First-principles data

## hexagonal PrThSbS (space group P6_3mc, #186)
r²SCAN+rVV10 results
remark: 4f levels left out
computed band-gap energy: 0.00 eV

## orthorhombic W2CoBe2 (space group Immm, #71)
r2SCAN results
shear modulus G: 178 GPa
E: 437 GPa

## FrPdF3 (space group R-3m)
HSE06 results
computed band-gap energy: 3.73 eV

## tetragonal FeF4 (space group P4_2/mnm, #136)
r²SCAN+U+rVV10 results
density: 3.67 g/cm³
energy above the convex hull of competing phases: 68 meV atom⁻¹

## orthorhombic USeS (space group Pnma, #62)
PBE results
density: 8.94 g/cm³
energy above the convex hull of competing phases: -34 meV atom⁻¹
atomisation energy per atom: 5.29 eV atom⁻¹
total DOS at the Fermi energy: 2.30 per eV per atom

## trigonal Cs2MgAs2 (space group P3_121, #152)
r2SCAN results
density: 3.87 g/cm³
energy above the convex hull of competing phases: 232 meV atom⁻¹
atomisation energy per atom: 2.27 eV atom⁻¹

## hexagonal SrAgP (space group P6_3/mmc, #194)
r2SCAN results
volume: 23.3 A^3/atom
experimental value: volume 23.09 Å³/atom (diffraction)

## spinel MgSc2Se4 (space group Fd-3m)
r2SCAN results
volume: 24.9 A^3/atom

## K2NiMnTe3 (space group Cm)
HSE06 results
computed band-gap energy: 1.14 eV

## monoclinic KTiTaO5 (space group P2_1/m, #11)
r2SCAN results
shear modulus G: 27 GPa
E: 73 GPa

## tetragonal Mn2SnO6 (space group P4_2/mnm, #136)
r2SCAN results
density: 5.91 g/cm³
energy above the convex hull of competing phases: 51 meV atom⁻¹
atomisation energy per atom: 4.88 eV atom⁻¹

## rhombohedral Rb3Sb3As4 (space group R3, #146)
r2SCAN results
computed band-gap energy: 1.94 eV

## tetragonal La2Mn7O10 (space group I-4m2, #119), transition: Curie
r²SCAN+U fit to orders results
θCW (fit to energies of magnetic configurations): -997 K

## orthorhombic Ca2AuN (space group Cmcm, #63)
r2SCAN results
computed band-gap energy: 0.00 eV

## cubic Cs3SbTe4 (space group I-43m, #217)
r2SCAN results
net spin moment: 0.00 μB per atom

## rutile-type MnF2
r²SCAN+U+rVV10 results
energy of bipolar splitting: 0.00 eV

## orthorhombic Li7Rh6IrB4 (space group Cmmm, #65)
r2SCAN results
volume: 12.4 A^3/atom

## LiI·6H2O (space group R-3)
r²SCAN+D3 results
density: 2.02 g/cm³

## cubic VOs (space group Pm-3m, #221), spin polarization neglected
r2SCAN results
volume: 13.5 A^3/atom

## trigonal SrBe2P2 (space group P-3m1, #164)
HSE06 results
net spin moment: 0.00 μB per atom

## V4Se4S5I4 (space group P4/nmm)
r²SCAN+rVV10 results
net spin moment: 0.00 μB per atom

## hexagonal BaAuSb (space group P6_3/mmc, #194)
HSE06 with spin-orbit coupling results
spin–orbit lowering of the HSE06 gap Eg: 0.00 eV

## Heusler Fe2VGa, double counting: fixed, kelvin: 600
PBEsol+DMFT at 600 K with a fixed double counting, paramagnetic results
charge gap of the paramagnetic DMFT solution: 0.0 eV
DMFT mass renormalization: 1.5
DMFT electronic specific heat coefficient per formula unit: 1.5 mJ/(mol K²)
largest long-lived local moment along one axis in paramagnetic DMFT: 0.2 μB
largest DMFT instantaneous local moment m_inst along the spin quantisation axis: 1.76 μB

## tetragonal CeMn2Si2 (space group I4/mmm, #139)
r2SCAN results
remark: the magnetic order is undecided
largest atom-resolved magnetic moment: 3.41 μB
magnitude of the spin polarization at the Fermi level: 0.0 %